Simulation summary

compound	space group	case	theory	atomic volume [Å3/atom]	lab value
Y3Ir2Cu	P4/mmm	-	PBEsol	19.7	-
1T-NbTe₂	-	-	r2SCAN+D3(BJ)	26.9	NbTe2 (C2/m): volume = 26.20 Å³/atom (diffraction)
BiGaO₃	Pmc2₁, no. 26	-	PBEsol	12.8	-
RbKAuAs	Ama2	at 1.5 GPa	PBEsol	28.5	-
Sc₄PdNi₂Cu	R3̄m, no. 166	-0.5% (101̄0) biaxial strain	HSE06	16.6	-
CuGePS	R3m, no. 160	-	r2SCAN	18.7	-
Sb2GeS	I-42d	-	r2SCAN	29.2	-
V2GeSi3	Amm2	-	MS-PBEl	13.1	-
BeOsGe	I4mm, no. 107	-	PET-OMat-S (machine-learned potential)	12.3	-
SiSn	Pmma	at 8 GPa	HSE06	24.3	-
NaAg₄Cl₅	I4/mmm, no. 139	-	r2SCAN	21.4	-
GaAlPBi	Pmm2, no. 25	-	LDA	24.9	-
KNbO3	P4mm	-4.5% uniaxial strain along [001]	PBEsol	12.4	unstrained KNbO3 (P4mm): volume = 12.98 Å³/atom (diffraction)
Sr₂ZnTe₂F₂	P4̄m2, no. 115	-	SevenNet-0+D3(BJ) (machine-learned potential)	23.7	-
SrAuSi	Pmma, no. 51	-	PET-OMAD-S (machine-learned potential)	23.7	-
zinc-blende ZnSe	F-43m	-	MS0	22.5	volume = 22.76 Å³/atom (diffraction)